First-principles data

- Ru₄NbY₃ (space group P4/mmm): PBEsol formation energy from the elements -0.27 eV/atom
- LiNbPtZn (space group F-43m): PET-OMat-S (machine-learned potential) (remark: without LO-TO splitting) maximum zone-center phonon frequency (no LO-TO splitting) 399 cm-1
- hcp titanium, -2.4% biaxial strain in the (10-10) plane: HSE06 (remark: without LO-TO splitting) maximum zone-center phonon frequency (no LO-TO splitting) 188 cm-1
- ScIrPtSn (space group I-4m2): rev-vdW-DF2 average volume per atom 17.3 Å3/atom
- Sr₃BPO₃ (space group P6₃/mmc): BLYP+D3(BJ) (remark: doubtful: it includes the strain energy of another functional's geometry) formation energy from the elements -2.69 eV/atom
- C11b PdZr₂: PET-OMat-S (machine-learned potential) average volume per atom 20.1 Å3/atom [lab value: volume 19.87 Å³/atom (diffraction)]
- CaNaCs₂F₆ (space group Fm3̄m), at 6 GPa: r2SCAN average volume per atom 16.2 Å3/atom
- GeCu₂O₄ (space group C2/c), +2.4% uniaxial strain along [100]: r2SCAN average volume per atom 10.8 Å3/atom